According to GGA-PBEsol, NiCuPt (Imma, #74) (at 4.5 GPa) has an a-axis length of 4.639 Å, a lattice parameter b of 4.665 Å, a c-axis lattice parameter of 6.624 Å, a mass density of 14.70 g/cm^3, a mean NN distance of 2.457 Å and an average distance from the Pt site to its 16 nearest neighbors of 2.764 Å. According to HSE, Li2MnSiSe4 (I-42m, #121) ((001) biaxial strain, ε = +0.75%) has an a-axis length of 5.704 Å, a c-axis lattice parameter of 11.52 Å, a mass density of 3.658 g/cm^3, a mean NN distance of 2.383 Å, a d_min(Mn–first shell) of 2.600 Å and a distance from manganese to the furthest atom in its first coordination sphere of 2.600 Å. At the HSE level, CsSrBi (P4/nmm, #129) (at 3 GPa) shows an a-axis length of 5.498 Å, a c-axis lattice parameter of 8.655 Å, a mass density of 5.452 g/cm^3, a mean NN distance of 3.420 Å, a d_min(Bi–first shell) of 3.300 Å and a distance from bismuth to the furthest atom in its first coordination sphere of 3.300 Å. At the r²SCAN level, NiPt (Pmma) (at 6 GPa) shows an a-axis length of 4.275 Å, a lattice parameter b of 2.717 Å, a c-axis lattice parameter of 4.425 Å, a mass density of 16.40 g/cm^3, a mean NN distance of 2.570 Å and a d_min(Pt–first shell) of 2.570 Å. According to r²SCAN, LaLuO3 (P3m1, #156) ((11-20) biaxial strain, ε = -0.8%) has an a-axis length of 3.753 Å, a c-axis lattice parameter of 5.901 Å, a mass density of 8.284 g/cm^3, a mean NN distance of 2.283 Å, a d_min(Lu–first shell) of 2.157 Å and a distance from lutetium to the furthest atom in its first coordination sphere of 2.208 Å. At the GGA-PBEsol level, L10 CoPt (P4/mmm, #123) shows an a-axis length of 2.656 Å, a c-axis lattice parameter of 3.669 Å, a mass density of 16.30 g/cm^3, a mean NN distance of 2.625 Å, a d_min(Pt–first shell) of 2.625 Å and a distance from platinum to the furthest atom in its first coordination sphere of 2.656 Å. When CoPt (P4/mmm) is measured, a = 2.691, c = 3.684 Å (diffraction). When CoPt (phase not stated) is measured, the density is 15.74 g/cm³ (annealed, partially ordered). According to GGA-PBEsol, Cs2NiF6 (Fm-3m, #225) has an a-axis length of 8.827 Å, a mass density of 4.235 g/cm^3 and a mean NN distance of 2.093 Å. Experiment gives it a = 8.92 Å (cubic). At the r²SCAN level, Ag3BiTe4 (C2/m, #12) shows an a-axis length of 11.78 Å, a lattice parameter b of 8.536 Å, a c-axis lattice parameter of 4.439 Å, a mass density of 7.761 g/cm^3, a mean NN distance of 2.861 Å and a conventional unit cell angle β of 90.08 °. At the r²SCAN level, Zr2MnCu (P4/mmm, #123) (P4/mmm ordering, 33% unlike pairs) shows an a-axis length of 3.224 Å, a c-axis lattice parameter of 6.425 Å, a mass density of 7.484 g/cm^3 and a mean NN distance of 2.767 Å. According to r2SCAN+D3(BJ), PtNb2Se6 (C2/m, #12) (at 3 GPa) has an a-axis length of 12.05 Å, a lattice parameter b of 3.341 Å, a c-axis lattice parameter of 10.18 Å, a mass density of 7.638 g/cm^3, a mean NN distance of 2.513 Å and a d_min(Nb–first shell) of 2.585 Å. According to r²SCAN, Fe5B2Si (I4/mcm, #140) has an a-axis length of 5.546 Å, a c-axis lattice parameter of 10.27 Å, a mass density of 6.914 g/cm^3, a mean NN distance of 2.106 Å, a d_min(B–first shell) of 1.843 Å and a distance from boron to the furthest atom in its first coordination sphere of 2.219 Å. Measurements on it find a = 5.54, c = 10.32 Å (Cr5B3 type). According to GGA-PBEsol, D03-ordered Fe3Al has an a-axis length of 5.686 Å, a mass density of 7.028 g/cm^3 and a mean NN distance of 2.462 Å. Experiment gives it a = 5.78 Å (DO3, given for 25-35 at.% Al) and a density of 6.72 g/cm³ (DO3, listed for Cr-containing Fe3Al (about 5% Cr, minor Mo, Nb, Zr, B)). According to r2SCAN+rVV10, PtS2F2 (C2/m, #12) (remark: doubtful: two programs disagree under rev-vdW-DF2) has an a-axis length of 7.150 Å and a c-axis lattice parameter of 8.772 Å. At the r²SCAN level, SiSn (P3m1) (-2.25% biaxial strain in the (0001) plane) shows an a-axis length of 4.153 Å, a c-axis lattice parameter of 35.11 Å, a mass density of 4.649 g/cm^3, a mean NN distance of 2.565 Å, a d_min(Si–first shell) of 2.564 Å and a distance from silicon to the furthest atom in its first coordination sphere of 2.609 Å. According to rVV10, C30H15IN9 (P1) (at 4 GPa) has an a-axis length of 6.427 Å, a lattice parameter b of 6.999 Å, a c-axis lattice parameter of 13.46 Å, a mass density of 1.919 g/cm^3, a mean NN distance of 1.185 Å and a d_min(I–first shell) of 2.090 Å. Experiment gives C30H15IN9 (P1) a = 7.168, b = 7.629, c = 13.68 Å (single crystal, 293 K, single-crystal X-ray diffraction, on the paper's own axes). At the r²SCAN level, FeZn2Al6 (P-62m) (+1% biaxial strain in the (0001) plane) shows an a-axis length of 7.161 Å, a c-axis lattice parameter of 2.987 Å, a mass density of 4.363 g/cm^3, a mean NN distance of 2.537 Å, a d_min(Fe–first shell) of 2.431 Å and a distance from iron to the furthest atom in its first coordination sphere of 2.600 Å. According to r²SCAN, In3PSb2 (P4/mmm, #123) has an a-axis length of 3.500 Å, a c-axis lattice parameter of 12.14 Å, a mass density of 6.911 g/cm^3 and a mean NN distance of 3.113 Å. According to HSE, ScInS2 (R3m) (at 1 GPa) has an a-axis length of 3.707 Å, a c-axis lattice parameter of 22.50 Å, a mass density of 4.166 g/cm^3, a mean NN distance of 2.712 Å, a d_min(In–first shell) of 3.111 Å and a distance from indium to the furthest atom in its first coordination sphere of 3.185 Å. According to r²SCAN, HfTa2Ge2 (P4/mbm, #127) (uniaxial strain ε = +1% along [110]) has an a-axis length of 6.975 Å, a c-axis lattice parameter of 3.527 Å, a mass density of 13.27 g/cm^3, a mean NN distance of 2.646 Å, a d_min(Ta–first shell) of 2.651 Å and a distance from tantalum to the furthest atom in its first coordination sphere of 2.741 Å. At the r²SCAN level, W4Mo3 (I4/mmm, #139) (uniaxial strain ε = +1% along [110]) shows an a-axis length of 3.174 Å, a c-axis lattice parameter of 22.11 Å, a mass density of 15.26 g/cm^3, a mean NN distance of 2.730 Å, a d_min(W–first shell) of 2.731 Å and a distance from tungsten to the furthest atom in its first coordination sphere of 2.761 Å. According to r²SCAN, Ba4Ga (I4/m) has an a-axis length of 11.01 Å, a c-axis lattice parameter of 4.220 Å, a mass density of 4.016 g/cm^3 and a mean NN distance of 3.466 Å. According to HSE, LiLu2NbO6 (P21/c, #14) has an a-axis length of 5.255 Å, a lattice parameter b of 5.505 Å, a c-axis lattice parameter of 9.433 Å, a mass density of 7.751 g/cm^3, a mean NN distance of 2.021 Å and a conventional unit cell angle β of 121.0 °. At the r²SCAN level, Ag2FeCuP2O8 (P-4) shows an a-axis length of 5.532 Å, a c-axis lattice parameter of 6.089 Å, a mass density of 4.679 g/cm^3, a mean NN distance of 1.726 Å, a d_min(Fe–first shell) of 1.968 Å and a distance from iron to the furthest atom in its first coordination sphere of 1.968 Å. According to r²SCAN, Ni12AlP3 (P4/mmm, #123) has an a-axis length of 3.473 Å, a c-axis lattice parameter of 13.89 Å, a mass density of 8.172 g/cm^3, a mean NN distance of 2.406 Å, a d_min(Ni–first shell) of 2.362 Å and a distance from nickel to the furthest atom in its first coordination sphere of 2.521 Å.